When the reaction MoF6 → MoF5* + F* (dissociative adsorption) on bare Co(0001) (0.84 nm² cell) is calculated with RPBE//r2SCAN+rVV10 (remark: not checked against measurements), the adsorption energy of the reactant before it reacts (negative values mean binding) is -0.29 eV, the energy of the product relative to the separated reactants is 0.32 eV and the energy change from the separated reactants to the product, at the best site located is 0.40 eV.

We ran DFT-LDA on tetragonal P42/nmc ZrO₂ with Lu and Nb substituting 6.25% and 6.25% of the cations, respectively (relaxed lattice parameters and positions (zero stress), one Zr₂₈Lu₂Nb₂O₆₄ SQS, no configurational averaging) (remark: the same calculation in r2SCAN+rVV10 missed its lab check) and found that its direction-averaged clamped-strain static permittivity is 38.6, its lowest principal static dielectric constant at constant strain is 23.1, its middle eigenvalue of the static dielectric tensor at fixed strain is 40.3 and its largest principal low-frequency dielectric constant, clamped (fixed strain) is 52.3.

We ran LAK on r2SCAN geometries on a Ga atom (bonded to 4 O at 1.82 to 1.89 Å) (the lower in coupling of 2 such) in amorphous InGaZnO4 (cooled at 270 K/ps) (defect-free, quenched sample 8) (remark: such values missed their lab check; a learned potential made the glass) and found that its C_Q (e²qQ/h) of ⁷¹Ga is 12.2 MHz.

We ran r2SCAN-D4//ωB97X-D3(BJ) on the product complex of the gas-phase protolysis MoCp(CO)2(NO) + N2H4 → Mo(NH2NH)(CO)2(NO) + CpH (singlet spin state) (remark: not checked against measurements) and found that its H − H(separated reactants) at 298 K is 64.4 kJ mol⁻¹.

When a Pbcn HfO₂ (111) slab in vacuum (5 cation layers) (indexed using lattice parameters 4.9, 5.7 and 5.2 Å, applied biaxial strain of -3%, nothing adsorbed) is calculated with r2SCAN+rVV10 (remark: not checked against measurements; the film left that phase as it relaxed, and what it became depends on the search; the k-mesh can miss a band edge), the energy from the valence band maximum to the vacuum level (average of both surfaces) is 7.38 eV, the EA (average of both surfaces) is 2.44 eV and the calculated bandgap (counting any surface states) is 4.93 eV.

We ran HSE06 on r2SCAN geometries on an O atom (of a hydroxyl; neighbours Zn at 1.97 Å (which has 4 O), In at 2.14 Å (5 O); H at 0.970 Å; 0.97 Å from the defect) at interstitial H (charge +1; as a hydroxyl; nearest metals Zn at 2.5 Å, Zn at 2.5 Å, In at 2.7 Å, Ga at 2.9 Å and Zn at 3.0 Å) in amorphous multicomponent oxide with In, Ga and Zn cations in a mole ratio of 1:3:6 (remark: such values missed their lab check; a learned potential made the glass; the structure isn't a minimum in HSE06; the sign means little, as η is near 1) and found that its ¹⁷O C_Q is 7.55 MHz and its electric-field-gradient (EFG) asymmetry η is 0.86.

When dissociation of adsorbed SiCl₃CH₃ into SiCl₂CH₃* and Cl* on Si-terminated Mo₃Si(110) is calculated with rev-vdW-DF2 (remark: not checked against measurements), the energy of reaction with all species adsorbed separately is -0.89 eV.

We ran r2SCAN meta-GGA on an additional lithium atom in the amorphous Al₂O₃ matrix (charge state +1, averaged over the lowest-energy site in each cell) (remark: this method missed its lab check; a learned potential made the glass) and found that its d_NN of Li is 1.86 angstrom.

We ran PBE0-D3(BJ)//ωB97X-D3(BJ) on gaseous InMe2(CF3) (name: dimethyl(trifluoromethyl)indium) (remark: not checked against measurements) and found that its VIE is 9.54 eV, its adiabatic IE is 8.26 eV, its vertical EA is 0.19 eV, its EA (adiabatic) is 0.91 eV and its vertical detachment energy of the anion is 1.78 eV.

When an O atom (neighbours In at 2.07 Å (which has 5 O), In at 2.10 Å (6 O), In at 2.10 Å (6 O)) in amorphous multicomponent oxide with In, Ga and Zn cations in a mole ratio of 10:1:1 (pristine, quenched model 2, 1 eV broadening, energies calibrated against the measured ZnO peak) is calculated with r2SCAN with half a core hole (remark: not checked against measurements; a learned potential made the glass), the cross section at the 1st of 2 maxima in the O K-edge NEXAFS spectrum is 1.10 Mb and the σ_abs at O K-edge peak 2 of 2 is 1.20 Mb.

We ran r2SCAN+rVV10 on wurtzite MgO with 5 Be for Mg in 16 formula units (lowest in energy of the arrangements tried, cell shape and volume relaxed, space group P1) (remark: not checked against measurements; the wurtzite cell's phonons weren't tested) and found that its ⟨Mg–X⟩ bond length is 2.005 angstrom, its ECoN(Mg) is 4.5, its ⟨Be–X⟩ bond length is 1.659 angstrom and its ECoN(Be) is 3.7.

When gaseous GaHCl2 (name: dichlorohydridogallium) is calculated with binary-encounter-Bethe (BEB) theory on Hartree-Fock orbitals with an ωB97M-V threshold (remark: not checked against measurements), the σ_max (total electron-impact ionization) is 9.35 Å² and the electron kinetic energy at the ionisation cross-section peak (E_peak) is 72 eV.

We ran r2SCAN+rVV10 on a W atom (in C5O5W; bonded to 5 C, and to O of the surface) of reacted W(CO)6 (split into C5O5W (on Mo and O) and CO (on Mo)) on p(2×1)-O/Mo(110) (0.5 ML, threefold hollow) (coverage 0.89 × 10¹⁴ cm⁻²) (remark: other products may be lower) and found that its shortest W–C bond length is 1.99 angstrom, its max. W-C bond distance is 2.09 angstrom, its distance from adsorbate W to the bonded surface O atom is 2.18 angstrom and its vertical offset Δz from the highest non-H atom of the pre-adsorption surface is 1.9 angstrom.

When N on C's site at the single Shockley stacking fault (3,1) on (0001) in SiC (P63mc) (4H polytype, Zhdanov numbers counted towards the Si face, charge +1, relative to its hexagonal site in the bulk on the polar fault's lower-energy side) is calculated with r2SCAN (VASP) (remark: not checked against measurements; uncertain by about 0.005 eV from the potential step across the fault), the segregation energy in a cubic-stacked layer 0.9 Å from the fault centre towards the cation face is 0.113 eV, the site energy E_site in cubic (ABC) stacking at a distance of 1.6 Å from the central plane of the fault in the anion-face direction is 0.040 eV, the E_seg (hexagonal stacking, 3.5 Å from the fault midplane toward the cation face) is 0.086 eV, the segregation energy E_seg (negative if favourable) in locally hexagonal stacking, 4.1 Å from the fault centre on the anion-face side is 0.002 eV and the segregation energy in a cubic-stacked layer 13.5 Å from the fault centre towards the cation face is 0.065 eV.

When the gas-phase reaction SnH3(NEt2) → SnH3(NHEt) + C2H4 is calculated with r2SCAN-D4//PBE0-D3(BJ) (remark: not checked against measurements), the H_TS − H_reactants at 298 K, single step is 244.0 kJ mol⁻¹.

When gaseous Ir(CO)(N2)⁻ (singlet, anion of: carbonyl(dinitrogen)iridium) is calculated with ωB97X-D3(BJ), the distance between Ir and C is 1.809 angstrom, the distance from central Ir to ligand N is 1.906 angstrom and the θ_C-Ir-N is 146 degrees.

When a free-standing ZrO₂ slab (parent phase: polar orthorhombic Pca21, orientation: (101), cation layers: 8) (in-plane lattice biaxially strained by -3%, c is the polar axis, negative face decorated with H⁺ and positive face with OH⁻, each at 1 per 35 Å²) is calculated with r2SCAN on r2SCAN+rVV10 geometries (remark: not checked against measurements), the specific surface energy (mean of both faces, relative to the equally strained crystal and free H2O at 0 K) is 1.08 J/m^2, the energy relative to the bulk monoclinic (P21/c) phase without strain and free H2O at 0 K is 432.7 meV per cation and the ΔE_bulk of the parent crystal at the same strain vs. the strain-free m-phase (P21/c) is 137.6 meV per cation.

We ran PBEsol ΔSCF on r2SCAN geometries on a Ti atom (bonded to 1 O at 2.00 Å and 5 N at 2.07 to 2.21 Å; 2.5 Å from the defect's centre; in the electrode's outer plane) at interstitial H (2.4 Å into the amorphous HfO2 from the electrode's outer plane) in a stack of amorphous HfO₂ sandwiched between TiN(001) electrodes with 5.2 additional O atoms/nm² (remark: atoms' shifts narrowly missed their lab check; one small model of the interface; the stack has a lower, rebuilt form) and found that its Ti 2p3/2 BE (vs. E_F, calibrated to one measured line) is 456.23 eV, its Ti 2p XPS chemical shift from the mean line of the electrode interior in the defect-free stack is 0.73 eV, its titanium 2p chemical shift excluding final-state screening, referred to the average photoemission line inside the electrode when the defect is not present is 0.76 eV and its screening contribution to the Ti 2p binding-energy shift, referenced to the average inside the electrode of the defect-free stack is -0.03 eV.

We ran DD-PBE0 on HSE06 geometries on a N interstitial in diamond cubic silicon (Fd3̄m, #227) (charge 0, spin 1/2, about Cs symmetry, nucleus: Si with 1 N at 1.78 Å and 4 Si at 2.33 to 2.65 Å, 2.65 Å from the atom with the most spin) and found that its spin density integrated over the atom's Voronoi cell is 0.026 electrons.

When MoO₂(NH₂)Cl₂* → MoO₂Cl₂* + NH₂* on the Mo/N-terminated β-Mo₂N(001) surface is calculated with rev-vdW-DF2, the transition-state Mo–N bond length for the bond being broken is 2.84 angstrom, the ν_imag of the transition state (magnitude, slab frozen) is 163 cm⁻¹, the net Bader charge on the adsorbate in the activated complex is -1.70 e and the zero-point vibrational energy correction to the forward reaction barrier is -0.03 eV.

We ran HSE06 (relaxed in HSE06) + transition-state theory with r2SCAN prefactors on oxygen vacancy in amorphous indium–zinc oxide (In:Zn atomic ratio 1:2) (sample #5, 156 atoms) (remark: a learned potential made the glass; not checked against measurements; the highest saddle's energy is only estimated) and found that its log₁₀(D / cm² s⁻¹) in charge state +2 at 100 °C is -15.5, its log₁₀(D / cm² s⁻¹) in charge state +2 at 200 °C is -12.6, its log₁₀(D / cm² s⁻¹) in charge state +2 at 300 °C is -10.6 and its log₁₀(D / cm² s⁻¹) in charge state +2 at 400 °C is -9.3.

When an O atom (bonded to 1 In and 2 Ga; 1.70 Å from the defect) at interstitial H (charge -1; as a hydroxyl; nearest metals Ga at 2.4 Å, In at 2.4 Å, Ga at 2.4 Å, In at 2.7 Å and Ga at 2.7 Å) in amorphous In-Ga oxide (In:Ga = 2:1) is calculated with LAK on r2SCAN geometries (remark: such values missed their lab check; a learned potential made the glass; the structure isn't a minimum in HSE06; metals trap two of the electrons, and in HSE06 such forms are almost never as stable as charge +1), the ¹⁷O C_Q is -3.59 MHz.

When an O atom (bonded to 3 In; 2.88 Å from the defect) at interstitial H (charge -1; as H on metal; nearest metals Zn at 1.7 Å, In at 1.9 Å, Zn at 3.2 Å, Ga at 3.3 Å and Ga at 3.3 Å) in amorphous In-Ga-Zn oxide (In:Ga:Zn = 1:1:2) is calculated with r2SCAN meta-GGA (remark: not checked against measurements; a learned potential made the glass; usually not the lowest form at this charge; without the cell's charged background, about 0.2 eV higher per unit of positive charge; with the core hole its sign may differ), the O 1s binding energy shift in the initial-state approximation, relative to the O mean in the pristine film is -0.40 eV and the O 1s BE shift (initial state only, same atom, defective minus pristine) is -0.30 eV.

When the gas-phase reaction Mo(C6H6)(CO)3 → Mo(C6H6)(CO)2 + CO is calculated with a collision-limit estimate on PBE0-D3(BJ) with Lindemann falloff (remark: not checked against measurements), the log k upper limit (base 10, k in s⁻¹) at 300 °C and 100 Pa N₂ is -2.7.

When an O atom (bonded to 2 In and 2 Zn; 3.76 Å from the defect) at an O vacancy holding two H (charge +2; as one H on metal and a hydroxyl; the missing O was bonded to 3 In and 1 Zn; nearest metals In at 2.0 Å, Zn at 2.1 Å, In at 2.3 Å, In at 2.7 Å and Ga at 3.1 Å) in amorphous multicomponent oxide with In, Ga and Zn cations in a mole ratio of 4:2:3 is calculated with HSE06 on r2SCAN geometries (remark: such values missed their lab check; a learned potential made the glass), the ¹⁷O C_Q is -2.94 MHz.

We ran TASK on a Si vacancy with added H near the interface of SiO2 on the polar faces of 4H-SiC (d = 3.2 Å into 4H-SiC, interface 1: SiO₂/Si-face 4H-SiC(0001)) (remark: one site in one model; one charge is only metastable; the defect moves or rebonds away from this site; the same calculation in HSE06 missed its lab check) and found that its defect level (+2/+1) above E_V of 4H-SiC is -0.35 eV.

We ran rev-vdW-DF2 on the reaction Si2H6* → SiH3SiH2* + H* on Si-terminated C54-TiSi2(111) (remark: this method missed its lab check) and found that its energy barrier for the surface reaction from the adsorbed initial state is 0.05 eV and its TS energy vs. gas-phase reactant is -0.53 eV.

As measured, RhSi (Pnma) has a = 5.552, b = 3.064, c = 6.374 Å (single crystal, single-crystal X-ray diffraction, on the paper's own axes). We ran RPBE on B31 rhodium silicide and found that its cell length a is 5.6105 angstrom, its b-axis length is 3.1238 angstrom and its lattice constant c is 6.4537 angstrom.

We ran r2SCAN meta-GGA on a Si dangling bond (backed by three Si, a model of the Pb1 centre) near the interface of Si₄O₅N₂/Si(001) (1.0 Å into the Si from interface 2, total charge -1, reaction: Si-H + H in a bond of the channel → bare Si + H2) (remark: one path at one site in one model; the bonds that change differ from those named; the same calculation in HSE06 missed its lab check) and found that its E_a,fwd is 1.31 eV, its activation energy for the reverse reaction, E_a,r is 0.45 eV and its energy of the final state relative to the initial state is 0.85 eV.

When an O atom (bonded to 3 Ga; 2.60 Å from the defect) at an O vacancy holding one H (charge -1; as H on metal; the missing O was bonded to 2 Ga and 2 Zn; nearest metals Ga at 1.1 Å, Ga at 1.7 Å, Zn at 2.5 Å, Ga at 3.2 Å and Zn at 3.4 Å) in amorphous Ga-Zn oxide (Ga:Zn = 2:1) is calculated with LAK on r2SCAN geometries (remark: such values missed their lab check; a learned potential made the glass; metals trap two of the electrons, and in HSE06 such forms are almost never as stable as charge +1; includes a lasting rearrangement of the glass), the ¹⁷O C_Q is 4.93 MHz.

When the TS of the ligand exchange ScCl₃(g) + SiH₂I₂(g) → ScCl₂I(g) + SiH₂ClI(g) (singlet reaction channel) is calculated with ωB97X-D3(BJ), the breaking Sc–Cl bond length is 2.44 angstrom, the Sc-Cl Mayer bond order (breaking bond) is 0.60, the breaking Si–I bond length is 2.78 angstrom, the Si-I Mayer bond order (breaking bond) is 0.59, the bond-forming Sc···I distance is 2.73 angstrom and the Mayer bond order (MBO) of the Sc–I bond being formed is 0.72.

When SO₂ on Ru(0001)-(1×1)-H with H in fcc hollow sites (non-dissociative adsorption, θ = 0.99 nm⁻²) is calculated with rev-vdW-DF2 (remark: not checked against measurements; a bond of the surface opens), the ΔE_ads (negative means binding) is -0.55 eV.